LiAgGa2S4 in I-42m, +2.4% biaxial strain in the (001) plane by HSE → a 5.409 Å, lattice parameter c 11.59 Å, mass density 3.747 g/cc, mean nearest-neighbour (NN) spacing 2.360 Å, shortest Ag–X distance (X in the first shell) 2.547 Å, maximum distance from Ag to its first-shell neighbors 2.547 Å
ordered NbGa0.5Al1.5 in R-3m, P = 3 GPa by r²SCAN → a 5.093 Å, lattice parameter c 12.26 Å, mass density 6.087 g/cc, mean nearest-neighbour (NN) spacing 2.665 Å, shortest Al–X distance (X in the first shell) 2.517 Å, maximum distance from Al to its first-shell neighbors 2.547 Å
InNaCs2I4 in P2/m, +3% biaxial strain parallel to (001) by r²SCAN → a 9.148 Å, lattice parameter b 5.238 Å, lattice parameter c 8.706 Å, mass density 3.861 g/cc, mean nearest-neighbour (NN) spacing 3.537 Å, shortest In–X distance (X in the first shell) 3.544 Å
GaIn2NaI4 in P2/m, ε_[001] = +0.75%, uniaxial by r²SCAN → a 8.190 Å, lattice parameter b 4.726 Å, lattice parameter c 8.457 Å, mass density 4.451 g/cc, mean nearest-neighbour (NN) spacing 3.327 Å, shortest In–X distance (X in the first shell) 3.463 Å
FeAsS in P2_1/c, P = 1.5 GPa by r²SCAN → a 5.679 Å, lattice parameter b 5.626 Å, lattice parameter c 5.698 Å, mass density 6.399 g/cc, mean nearest-neighbour (NN) spacing 2.236 Å, shortest Fe–X distance (X in the first shell) 2.173 Å [measured: FeAsS (P21/c): a = 5.761, b = 5.684, c = 5.767 Å (single crystal, 298 K, single-crystal X-ray diffraction, on the paper's own axes); FeAsS (arsenopyrite, P21/c) at ambient pressure: density = 6 g/cm³]
BiZnCaH in P3m1 by r²SCAN → a 4.418 Å, lattice parameter c 4.902 Å, mass density 6.321 g/cc, mean nearest-neighbour (NN) spacing 2.145 Å, mean interatomic distance between bismuth and its 3 nearest neighbouring atoms 2.695 Å
L12 ZrPt3 in Pm-3m by r²SCAN → a 4.022 Å, mass density 17.26 g/cc, mean nearest-neighbour (NN) spacing 2.844 Å [measured: a = 3.99 Å]
BN in F-43m, +0.5% biaxial strain parallel to (111) by r²SCAN → a 3.624 Å, mass density 3.462 g/cc, mean nearest-neighbour (NN) spacing 1.564 Å, shortest N–X distance (X in the first shell) 1.564 Å, maximum distance from N to its first-shell neighbors 1.571 Å, strain component in the direction normal to (111) -0.079 % [measured: unstrained BN (cubic (fcc), F-43m): a = 3.615 Å; unstrained BN (cubic, F-43m): density = 3.48 g/cm³ (theoretical full density)]
PdCo3 in Immm by r²SCAN → a 3.653 Å, lattice parameter b 3.657 Å, lattice parameter c 7.198 Å, mass density 9.782 g/cc, mean nearest-neighbour (NN) spacing 2.564 Å, mean interatomic distance between palladium and its 12 nearest neighbouring atoms 2.571 Å
ordered In0.5Al0.25Ga0.25P0.75As0.25 in Cm, -0.5% biaxial strain parallel to (010) by r²SCAN → a 8.061 Å, lattice parameter b 8.101 Å, lattice parameter c 5.729 Å, mass density 4.386 g/cc, mean nearest-neighbour (NN) spacing 2.433 Å, shortest Al–X distance (X in the first shell) 2.386 Å
AgLaOSe in P4/nmm, ε_[001] = -1%, uniaxial by r²SCAN → a 4.139 Å, lattice parameter c 9.327 Å, mass density 7.102 g/cc, mean nearest-neighbour (NN) spacing 2.579 Å, shortest O–X distance (X in the first shell) 2.392 Å, maximum distance from O to its first-shell neighbors 2.392 Å [measured: unstrained AgLaOSe (P4/nmm): a = 4.125, c = 9.3 Å]
Ir2Zr2Ca in I4/mmm, +1.5% biaxial strain parallel to (001) by r²SCAN → a 4.577 Å, lattice parameter c 10.85 Å, mass density 8.872 g/cc, mean nearest-neighbour (NN) spacing 2.796 Å, shortest Ca–X distance (X in the first shell) 3.478 Å, maximum distance from Ca to its first-shell neighbors 3.548 Å
YFI2 in P6_3/mmc by HSE06+D3 → a 4.074 Å, lattice parameter c 15.95 Å, mass density 5.239 g/cc, mean nearest-neighbour (NN) spacing 2.769 Å, shortest F–X distance (X in the first shell) 2.352 Å, maximum distance from F to its first-shell neighbors 2.352 Å
NiCo5Pt2Ge4 in Fmm2 by GGA-PBEsol → a 7.140 Å, lattice parameter b 7.147 Å, lattice parameter c 11.97 Å, mass density 11.24 g/cc, mean nearest-neighbour (NN) spacing 2.349 Å
CuPN2 in I-42d, +0.8% uniaxial strain along [001] by r²SCAN → a 4.447 Å, lattice parameter c 7.732 Å, mass density 5.323 g/cc, mean nearest-neighbour (NN) spacing 1.758 Å, shortest N–X distance (X in the first shell) 1.645 Å, maximum distance from N to its first-shell neighbors 1.645 Å [measured: unstrained CuPN2 (I-42d): a = 4.503, c = 7.616 Å (powder X-ray diffraction)]
La2GeMoO8 in I-4, +2.4% biaxial strain in the (001) plane by r²SCAN → a 5.419 Å, lattice parameter c 11.44 Å, mass density 5.679 g/cc, mean nearest-neighbour (NN) spacing 1.904 Å, shortest Ge–X distance (X in the first shell) 1.792 Å, maximum distance from Ge to its first-shell neighbors 1.792 Å